First-principles data

rock-salt VC (Fm-3m) / AM05 / average DOS within approximately ±0.2 eV of the Fermi level 0.543 states/eV per atom / mean Fermi speed 4.830 10⁵ m/s
Ti₄Co₅Ni (#123), [100] axis strained uniaxially by +2.4% / PET-OMat-S (machine-learned potential) / elastic strain energy 1.673 meV per atom / uniaxial stress (tension positive) 1.474 GPa
ThCu₂Sn₂ (#129), (001) biaxial strain, ε = +2% / GGA-PBEsol (remark: doubtful) / average DOS within approximately ±0.2 eV of the Fermi level 0.352 states/eV per atom
TlInAsBr (#69) / GGA-PBE / average DOS within approximately ±0.2 eV of the Fermi level 0.167 states/eV per atom
Fe₂InO₄ (#166), (0001) biaxial strain, ε = -3% / PET-OMat-S (machine-learned potential) / elastic strain energy 19.07 meV per atom / mean in-plane normal stress in the tension-positive convention -8.385 GPa
chalcopyrite ZnSiAs2 (I-42d), -1% biaxial strain in the (100) plane / mBJ / mh* (harmonic average over directions) 0.238 mₑ
germanium dichloride (#164) / HSEsol / calculated band gap Eg 3.2 eV
LaCaAlTiO₆ (#216) / GGA-PBE / enthalpy of formation -3.2 eV per atom
ordered Sn₀.₅Ge₂.₅N₄ (#166), under 2 GPa pressure / HSE06@PBE / calculated lowest direct bandgap 2.869 eV
half-Heusler HfPdSn (F-43m) / optB88-vdW / cell volume per atom 22 Å^3/atom [experiment: volume = 20.83 Å³/atom (diffraction)]
Y₄Ga₃BN₈ (#6) / PET-OMat-S (machine-learned potential) (remark: without LO-TO splitting) / top zone-centre optical mode 1607 cm⁻¹
Bi5SbSe4Te5 (Cm), +2.4% biaxial strain in the (001) plane / PBE+D3(BJ) / cell volume per atom 32 Å^3/atom